Simulation summary

compound & space group & system & theory & remark & result & experiment \\
\hline
HfSiO$_{4}$ & No. 141 & +3% (001) biaxial strain, out-of-plane dimension fixed & r2SCAN & - & mean distance to the nearest neighbour 1.734 Å; shortest distance from Hf to its first shell of neighbours 2.198 Å; longest distance from Hf to its first shell of neighbours 2.263 Å & - \\
HfSn$_{2}$PtS$_{8}$ & No. 12 & - & LDA & - & calculated smallest direct gap 0.733 eV & - \\
Mo3SSe4Te & Cm & - & TASK & - & hole mass (harmonic mean over directions) 0.912 m_e & - \\
Cd$_{3}$Ga$_{3}$Te$_{2}$SeI$_{3}$ & No. 157 & - & r²SCAN+D3(BJ) & - & hole mass (harmonic mean over directions) 0.375 m_e & - \\
CuAg2C3N3SeS2 & Cm & - & BLYP+U+D3(BJ) & - & mean electronic relative permittivity 3.788; long-wavelength refractive index (mean over directions) 1.946 & - \\
Y$_{4}$Ga$_{2}$N & No. 139 & - & vdW-DF2 & - & density of states within about 0.2 eV of the Fermi level 0.553 states/eV per atom & - \\
FePdCu$_{2}$ & No. 99 & - & PET-OMat-S (machine-learned potential) & - & shear modulus (Hill average) 57.07 GPa; Young's modulus (Hill average) 151.2 GPa; elastic constant C11 231.4 GPa; elastic constant C12 78.10 GPa; elastic constant C13 127.2 GPa; elastic constant C33 170.2 GPa & - \\
ZnSiN2 & I-42d & - & PET-MAD-S 1.6 (machine-learned potential) & - & volume 10 Å³/atom & - \\
ordered Ga$_{0.6}$Al$_{0.4}$As & No. 160 & - & r2SCAN & without LO-TO splitting & highest zone-center phonon frequency 385 cm-1 & - \\
Li2ZnSnTe4 & I-42m & - & r2SCAN & - & density 4.712 g/cm³; mean distance to the nearest neighbour 2.700 Å; lattice constant a 6.187 Å; lattice constant c 13.04 Å; mean distance from the Li site to its 4 nearest neighbours 2.732 Å & - \\
Ba2LiCu & P4/mmm & - & LDA & doubtful & mean Fermi velocity 3.378 10⁵ m/s & - \\
chalcopyrite CuGaSe2 & I-42d & - & r²SCAN+D3(BJ) & - & calculated band gap 0.6 eV & band gap 1.65 eV (optical absorption) \\
MgCdZn$_{2}$O$_{4}$ & No. 111 & - & PET-MAD-S 1.6+D3(BJ) (machine-learned potential) & - & bulk modulus 132 GPa & - \\
W$_{3}$Rh & No. 221 & - & SevenNet-l3i5 (machine-learned potential) & - & bulk modulus 279 GPa & - \\
Ti$_{6}$PtAu & No. 200 & constrained to the Ti$_{6}$PtIn lattice & PBEsol & - & electron-phonon coupling constant λ 0.444; electrons' mean free path at 300 K 2.931 nm & - \\
HBr phase III & - & at 1 gigapascals & HSE06+D3 & without LO-TO splitting & highest zone-center phonon frequency 2391 cm-1 & - \\